At the DFT (PBEsol) level, α-ditantalum carbide shows an energy of formation of -0.67 eV per atom. Experiment gives Ta2C (P-3m1) a formation enthalpy of -203 kJ/mol (298 K). According to DFT (PBEsol), ZnCd4S4Te [I-4] has an energy of formation of -0.60 eV per atom. According to DFT-LDA, InGa4Al3As8 [R3m] (remark: doubtful: it includes the strain energy of another functional's geometry) has an energy of formation of -0.34 eV per atom. According to DFT (PBEsol), Hg2SiSe4 [I-4] has an energy of formation of -0.31 eV per atom. According to PET-OMAD-S (machine-learned potential), WMoSi2 [P4mm] has an energy of formation of -0.37 eV per atom. At the DFT (PBEsol) level, BaPb3-type yttrium trialuminide shows an energy of formation of -0.46 eV per atom. Experimentally, YAl3 (P63/mmc) has a formation enthalpy of -186 kJ/mol (give or take 0.019, at 298 K, by high-temperature Calvet calorimetry). At the rev-vdW-DF2 level, Ge2SSe3 [P-1] shows an energy of formation of -0.16 eV per atom. At the LAK level, Hf3ZrC4 [Pm-3m] shows an energy of formation of -1.05 eV per atom. According to DFT-LDA, PtCu2Al [P4/mmm] has an energy of formation of -0.49 eV per atom. At the DFT (r2SCAN) level, Y2SeH4 [R-3m] shows an energy of formation of -1.13 eV per atom. According to SevenNet-0 (machine-learned potential), AgCu7 [P4/mmm] has an energy of formation of 0.04 eV per atom. According to DFT-LDA, Sr2IrRhIn4 [Amm2] (remark: doubtful: it includes the strain energy of another functional's geometry) has an energy of formation of -0.49 eV per atom. According to PBEsol+D3, LiK2AgO2 [I4/mmm] (remark: doubtful: it includes the strain energy of another functional's geometry) has an energy of formation of -1.14 eV per atom. According to PET-MAD-S 1.6 (machine-learned potential), Mo4Al3 [P6/mmm] has an energy of formation of -0.13 eV per atom. According to r2SCAN+SOC, eta-AuSn4 [Ccce] (remark: doubtful: it includes the strain energy of another functional's geometry) has an energy of formation of 0.02 eV per atom. When AuSn4 (phase not stated) is measured, the formation enthalpy is -9.25 kcal/mol (298.15 K). According to PET-OMat-S (machine-learned potential), In6P2AsSb3 [P3m1] has an energy of formation of -0.13 eV per atom.